| Formula | Space group | Theory | Result | experiment |
|---|---|---|---|---|
| chalcopyrite copper gallium ditelluride | I-42d, no. 122 | MGGAC | theoretical minimum direct band gap 1.477 eV | band gap 1.24 eV (at about 300 K) |
| calcium zirconium trioxide (CaZrO3) | R-3, no. 148 | HSE06 | theoretical minimum direct band gap 6.603 eV; arithmetic mean of the Voigt and Reuss shear moduli 64.02 GPa; Young's modulus E in the Hill approximation 166.2 GPa; stiffness matrix element C11 268.7 GPa; stiffness matrix element C12 129.7 GPa; stiffness matrix element C13 75.14 GPa | CaZrO3 (Pnma): Young's modulus 180 GPa (ceramic) |